| compound | symmetry | system | functional | result | measured |
|---|---|---|---|---|---|
| Pd2Pt3Ge2Si3 | Cmmm | - | PBEsol | electronic DOS in a window of about ±0.2 eV centered on the Fermi energy 0.360 states/eV per atom | - |
| rocksalt AlN | - | - | optB88-vdW | average volume per atom 8.4 Å^3/atom | AlN (P63mc): volume = 10.43 Å³/atom (diffraction) |
| AlInPAs | Pm | +1.5% uniaxial strain along [010] | PBEsol | electron band mass 0.09 m0 | - |
| Pt3Hf5Si8 | Pm | - | r²SCAN | enthalpy of formation -0.64 eV atom⁻¹ | - |